Computed values

Within LDA, HfSn4Se10 [P-3m1] (+1% biaxial strain in the (0001) plane, other dimensions held) is found to have an effective mass of electrons of 0.40 mₑ.
Measurements on C4H3F2N (Pbca) find a = 5.551, b = 11.017, c = 13.597 Å (120 K, diffraction, on the paper's own axes). Within r2SCAN+D3(BJ), C4H3F2N [Pbca] is found to have an a-axis length of 5.461 Å, a unit-cell edge length b of 10.94 Å, a crystallographic density Dx of 1.719 g cm⁻³ and an average nearest-neighbor distance of 1.169 Å.
In1 La1 Pd2 [R3̄m, #166] was studied in SCAN, where its density of states N(E) averaged over approximately EF ± 0.2 eV equals 0.503 states/eV per atom and its average Fermi velocity equals 6.137 10⁵ m/s.
AlSI [P21/m] was studied in r2SCAN+D3(BJ), where its crystallographic density Dx equals 3.398 g cm⁻³, its average nearest-neighbor distance equals 2.359 Å, its a-axis length equals 4.988 Å, its unit-cell edge length b equals 3.831 Å, its c equals 9.514 Å and its conventional-cell β equals 91.05 degrees.
Ba2 Pb1 Sr1 Te4 [P2/m, #10] (at the lattice parameters of Ba₂SrCaTe₄) was studied in PET-OMat-S (machine-learned potential), where its shear modulus (VRH average) equals 18.06 GPa, its Young's modulus E in the Hill approximation equals 45.89 GPa, its ν (Hill average) equals 0.271, its longitudinal sound velocity vl (polycrystalline) equals 3.193 km/s, its transverse wave speed cT in a polycrystalline solid equals 1.791 km/s and its θD from elastic constants equals 173.8 K.
Cu1 In1 O6 Si2 [R3, #146] was studied in PBEsol, where its theoretical E_gap equals 0.34 eV.
MgYRh2Ga2 [P-3m1] was studied in MACE-MPA-0 (machine-learned potential), where its cell volume per atom equals 18.1 A^3/atom.
Within rev-vdW-DF2, Ga4 In2 S3 Se2 Te1 [Cm, #8] (under +4.5% shear between [010] and [001]) is found to have an elastic strain energy of 1.491 meV per atom and a shearing stress (τ) of 0.413 GPa.
Within SCAN, Ge1 Ti2 [I4/mcm, #140] (remark: doubtful: it includes the strain energy of another functional's geometry) is found to have an E_form of -0.66 eV per atom.
A sheet of BiOI was studied in PBEsol, where its valence band maximum below the vacuum level equals 6.29 eV.
Within PBEsol, Zr3TaIn2C2 [P3m1] is found to have a frequency of the lowest Γ-point optical mode (negative values denote imaginary frequencies) of 59.53 cm-1.
Within MACE-MPA-0 (machine-learned potential), ordered V₃Te₀.₅Se₀.₅ [P3̄, #147] is found to have an E_form of -0.11 eV per atom.
Bi1 Ca1 P1 Sr2 [P4/mmm, #123] was studied in PET-OMAD-S (machine-learned potential) (remark: without LO-TO splitting), where its top zone-centre optical mode equals 344 cm-1.
Gd3Se2F4 [I4/mmm] was studied in HSE06 (remark: doubtful: it includes the strain energy of another functional's geometry), where its E_form equals -3.19 eV per atom.
Within SG4, ordered Si₀.₅Sn₀.₅ [P3̄m1, #164] (uniaxial strain ∥ [112̄0]: -1%) is found to have an elastic strain energy of 0.867 meV per atom and a uniaxial stress (+ tensile, − compressive) of -1.037 GPa.
Within PET-OMat-S (machine-learned potential), Ta4Nb4Mo [I4/mmm] is found to have an E_form of -0.04 eV per atom.
Within HSE06, TiWAl10 [P312] (+1.5% biaxial strain in the (0001) plane) (remark: doubtful) is found to have a largest single-site spin moment (m_max) of 0.853 μ_B.
ordered Ga₀.₆₂₅Al₀.₃₇₅Se₀.₈₇₅S₀.₁₂₅ [P3m1, #156] (P = 1 GPa) was studied in LDA, where its direction-averaged hole mass mh (harmonic mean) equals 0.356 mₑ.
Experimentally, TiO2 (anatase, I41/amd) has an electron mass of 1 m_e (smallest effective mass, slightly oxygen-deficient). pyrite-type TiO₂ was studied in r²SCAN, where its effective mass of electrons equals 0.82 mₑ.
Pd5Ni [P-62m] was studied in MACE-MPA-0 (machine-learned potential), where its frequency of the lowest Γ-point optical mode (negative values denote imaginary frequencies) equals 80.31 cm-1.
Within r²SCAN, Co3 Fe1 [P4/mmm, #123] (at the lattice parameters of FeRu₃) is found to have a magnetization M of 1.38 μB per atom.
As measured, unstrained CuGaS2 (I-42d) has an electron mass of 0.13 m_e (phase-shift-difference). chalcopyrite CuGaS₂ [I4̄2d, #122] (under uniaxial strain of +1.5% in the [100] direction, other dimensions fixed) was studied in PBEsol, where its effective mass of electrons equals 0.12 mₑ.
Co1 Ga2 Hg1 Sr1 [P4/mmm, #123] was studied in HSE03, where its density of states N(E) averaged over approximately EF ± 0.2 eV equals 0.464 states/eV per atom.
Fe2 N1 Ni1 Pt1 [P4/mmm, #123] (P = 15 GPa) was studied in rVV10, where its magnetization M equals 1.19 μB per atom.
Within SOGGA, Al4 Cu2 Ni1 Rh1 [Imm2, #44] is found to have a density of states N(E) averaged over approximately EF ± 0.4 eV of 0.318 states/eV per atom.
Within LDA, PbRuO3 [P21/m] (at 4 GPa) is found to have a theoretical smallest direct gap of 0.570 eV.
C₆H₂F₄ [P2₁/c, #14] was studied in r2SCAN+D3(BJ), where its distance from F to its farthest first-shell neighbor equals 1.342 Å.
Within PBEsol, C1 Cr1 Ga1 Mo1 [P3̄m1, #164] is found to have a cell volume per atom of 11.9 A^3/atom.
Cd3 F6 S2 Si1 [P3̄m1, #164] was studied in r2SCAN+D3(BJ), where its cell volume per atom equals 16.2 A^3/atom.
Bi1 K2 Li1 [Cmcm, #63] was studied in B3LYP, where its theoretical E_gap equals 1.36 eV.
Within PET-OMat-S (machine-learned potential), Co10 Cu1 Pd1 [Cm, #8] (remark: without LO-TO splitting) is found to have a top zone-centre optical mode of 295 cm-1.
Experimentally, unstrained InP (zincblende, F-43m) has an electron mass of 0.08 m_e (298 K). Within TASK, zinc-blende InP [F-43m] (+6.75% shear strain between [001] and [110]) is found to have an effective mass of electrons of 0.11 mₑ.